Computed values

Formula & Symmetry & System & experiment & Theory & Remark & Result \\
\hline
C5H4Br2OS2 & C2/c & - & - & optB88-vdW & - & m$_{h}$* (harmonic average over directions) 1.147 m0 \\
LiCa$_{2}$AgCl$_{6}$ & R3, rhombohedral & - & - & DFT-PBEsol & - & median ħω of optical transitions 8.715 eV \\
Cd$_{3}$Zn$_{3}$Se$_{5}$Te & P3m1, trigonal & - & - & hybrid DFT (HSE06) & - & cell volume per atom 27.0 Å³ per atom \\
Ga$_{4}$P$_{3}$Sb & I-42m, tetragonal & - & - & DFT (LDA) & - & cell volume per atom 21.7 Å³ per atom \\
Mg$_{2}$FeH$_{6}$ & Fm-3m, cubic & [110]–[001] shear strain: +2.25% & - & WC & - & computed E$_{g}$^dir 1.811 eV \\
Fr2NaLiTe2 & P-4m2 & - & - & PET-MAD-S 1.6 (machine-learned potential) & without LO-TO splitting & highest optical phonon frequency at Γ 245 cm^-1 \\
MnCr$_{2}$B$_{4}$ & Immm, orthorhombic & - & - & MACE-MPA-0 (machine-learned potential) & - & cell volume per atom 7.8 Å³ per atom \\
K$_{2}$MnCl$_{4}$Br$_{2}$ & I4/mmm, tetragonal & ε = +2.4% along [001], all other strain components zero & - & MACE-MPA-0 (machine-learned potential) & - & ΔE vs. the undeformed cell 0.877 meV per atom; axial stress under uniaxial loading (tensile positive) 0.403 GPa \\
Li$_{2}$MoS$_{4}$ & Fd-3m, cubic & - & - & DFT-PBEsol & doubtful & average high-frequency dielectric constant 7.796; mean long-wavelength refractive index 2.792 \\
InGaAlSb$_{3}$ & Pm, monoclinic & - & - & hybrid DFT (HSE06) & doubtful: it includes the strain energy of another functional's geometry & energy relative to the ordered I4mm structure -2.226 meV per atom \\
KNaBeGeF$_{6}$ & R3, rhombohedral & - & - & DFT-PBEsol & - & effective mass of electrons 1.67 m0 \\
C$_{10}$H$_{16}$N$_{2}$O$_{2}$ & P-1, triclinic & P = 1 GPa & - & r2SCAN+D3(BJ) & doubtful: the cell may not be fully relaxed; without LO-TO splitting & highest optical phonon frequency at Γ 3456 cm^-1 \\
InSb & C2/m, monoclinic & - & InSb (F-43m): volume = 33.85 Å³/atom (diffraction) & DFT-PBEsol & - & cell volume per atom 26.1 Å³ per atom \\
Hf$_{2}$Ti$_{2}$In & Pmmm, orthorhombic & - & - & DFT (r2SCAN) & - & first-shell Hf bond distance (max.) 3.267 angstrom \\
TlSbTe$_{2}$ & R-3m, rhombohedral & P = 1.5 GPa & TlSbTe2 (R-3m) at ambient pressure: volume = 32.93 Å³/atom (diffraction) & PET-OMat-S (machine-learned potential) & - & cell volume per atom 33.2 Å³ per atom \\
Cu$_{2}$TiO$_{4}$ & Fd-3m, cubic & - & - & r2SCAN+rVV10 & - & computed energy gap 0.00 eV \\
KGaOS & Pmm2 & - & - & DFT (LDA) & - & cell volume per atom 19.7 Å³ per atom \\
BaBiF$_{6}$ & R-3m, rhombohedral & P = 2 GPa & - & DFT (r2SCAN) & - & a 7.557 angstrom; unit cell dimension c 7.625 angstrom; mass density 6.081 g cm⁻³; average nearest-neighbour interatomic distance 2.212 angstrom; minimum first-shell distance around Ba 2.753 angstrom; first-shell Ba bond distance (max.) 2.903 angstrom \\
Fe5Al3 & Im-3m & +1% biaxial strain in the (001) plane & - & DFT-PBEsol & - & magnetization M 0.56 μB/atom \\
CrCo$_{2}$PdN & P4/mmm, tetragonal & uniaxial strain ∥ [001]: +1.6% & - & DFT (r2SCAN) & - & a 3.779 angstrom; mass density 8.445 g cm⁻³; average nearest-neighbour interatomic distance 2.068 angstrom; mean transverse strain ε$_{trans}$ -0.434 % \\
Ca$_{2}$Au$_{2}$AsSb & P3m1, trigonal & under biaxial strain of +3% in the (0001) plane & - & DFT (r2SCAN) & - & DOS within ~0.2 eV of E$_{F}$ 0.068 states/eV per atom; direction-averaged in-plane stress σ$_{ip}$ (positive for tension) 5.249 GPa \\
PNO & Cc, monoclinic & - & - & mTASK & - & computed energy gap 7.08 eV \\
HgMg$_{3}$S$_{3}$Te & P3m1, trigonal & - & - & hybrid DFT (HSE06) & - & computed energy gap 0.88 eV \\
CrIr$_{3}$ & P6$_{3}$/mmc, hexagonal & uniaxial strain ∥ [0001]: +1.5% & - & SevenNet-l3i5 (machine-learned potential) & - & ΔE vs. the undeformed cell 3.613 meV per atom; axial stress under uniaxial loading (tensile positive) 5.620 GPa \\
ZnCoC$_{4}$N$_{4}$Se$_{4}$ & I-4, tetragonal & - & - & HISS & - & m$_{h}$* (harmonic average over directions) 2.618 m0; largest local spin magnetic moment μ$_{spin}$ 2.535 Bohr magnetons \\
Ni$_{7}$Cd & Fm-3m, cubic & in the unit cell of Ni$_{7}$Zn & - & DFT-PBEsol & - & bulk modulus B$_{0}$ 279 GPa \\
Re2Sn2S7Se & P3m1 & - & - & optB86b-vdW & - & DOS within ~0.4 eV of E$_{F}$ 0.502 states/eV per atom; DOS spin polarization near E$_{F}$ 22.48 %; largest local spin magnetic moment μ$_{spin}$ 0.824 Bohr magnetons \\
La$_{2}$Zn$_{5}$Al$_{3}$ & P-4m2, tetragonal & - & - & SOGGA & - & cell volume per atom 19.2 Å³ per atom \\
Zr$_{3}$Co$_{8}$In & P3m1, trigonal & FM state & - & DFT-PBEsol & - & magnetization M 0.37 μB/atom \\
C$_{18}$H$_{4}$I$_{4}$N$_{4}$S$_{4}$ & P-1, triclinic & P = 2 GPa & - & rVV10 & - & cell volume per atom 14.2 Å³ per atom \\
Pu4CeCo3 & I4/mcm & - & - & AM05 & doubtful: it includes the strain energy of another functional's geometry & E$_{form}$ -0.10 eV per atom \\
Y$_{4}$PtAl$_{3}$ & Pmm2, orthorhombic & - & - & DFT (r2SCAN) & - & a 3.889 angstrom; b lattice parameter 4.399 angstrom; unit cell dimension c 11.29 angstrom; mass density 5.428 g cm⁻³; average nearest-neighbour interatomic distance 2.871 angstrom; minimum first-shell distance around Al 2.689 angstrom \\